Formula & Symmetry & System & measured & Method & Remark & Result \\
\hline
Cd5Al3 & No. 22 & - & - & DFT (LDA) & without LO-TO splitting & highest optical phonon frequency at Γ 237 cm⁻¹ \\
Li3BIn & No. 221 & - & - & DFT-PBE & - & lowest q = 0 optical phonon frequency ν_opt (minus sign if imaginary) -91.44 cm⁻¹ \\
Mg2CeCu9 & No. 194 & - & - & revPBE & doubtful: it includes the strain energy of another functional's geometry & ΔH_f -0.09 eV atom⁻¹ \\
Pb2HfSnO6 & No. 87 & +1.6% (100) biaxial strain, out-of-plane dimension fixed & - & SevenNet-l3i5 (machine-learned potential) & - & elastic strain energy 7.934 meV per atom; ⟨σ_∥⟩ (tension positive) 5.439 GPa \\
CdGe2SnO5 & No. 156 & with the lattice vectors of ZnGe2SnO5 & - & rVV10 & - & average DOS within approximately ±0.2 eV of the Fermi level 0.108 states/eV per atom \\
Zn3CdSn2O8 & No. 6 & uniaxial [001] strain of -3.6% & - & DFT-PBEsol & - & elastic strain energy 6.249 meV per atom; uniaxial tensile stress (negative in compression) -4.608 GPa \\
HfZr2GeO8 & No. 25 & - & - & DFT-r2SCAN & doubtful: it includes the strain energy of another functional's geometry & ΔH_f -3.08 eV atom⁻¹ \\
Ti2VCN2 & No. 12 & ε_biax = -0.5% in the (100) plane & - & DFT-PBEsol & - & cell volume per atom 9.1 A^3/atom \\
HfVSiGe & No. 25 & pressure: 10 GPa & - & PW91 & - & average DOS within approximately ±0.2 eV of the Fermi level 0.482 states/eV per atom \\
BC8 silicon & - & - & volume = 18.26 Å³/atom (diffraction) & Tersoff (force field) & - & cell volume per atom 18.3 A^3/atom \\
Zn2SSe & No. 115 & ε_biax = +2% in the (001) plane & - & WC & - & computed lowest direct bandgap 1.240 eV \\
FeCo3Ni3Ge & No. 99 & uniaxial [100] strain of -3.6% & - & PET-OMat-S (machine-learned potential) & - & elastic strain energy 5.374 meV per atom; uniaxial tensile stress (negative in compression) -3.984 GPa \\
Al5P4As & No. 82 & +2.4% strain along [001], no Poisson relaxation & - & SCAN & - & computed bandgap energy 1.84 eV \\
W2V2S7Se & No. 6 & with the lattice vectors of W2Mo2S7Se & - & HSEsol & - & computed bandgap energy 0.00 eV \\
Mg4Zn3O7 & R-3m & +3% uniaxial strain along [1-100] & - & rigid-ion Morse (force field) & - & cell volume per atom 9.5 A^3/atom \\
zinc-blende cuprous bromide & - & - & volume = 23.09 Å³/atom (diffraction) & DFT-r2SCAN & - & cell volume per atom 22.9 A^3/atom \\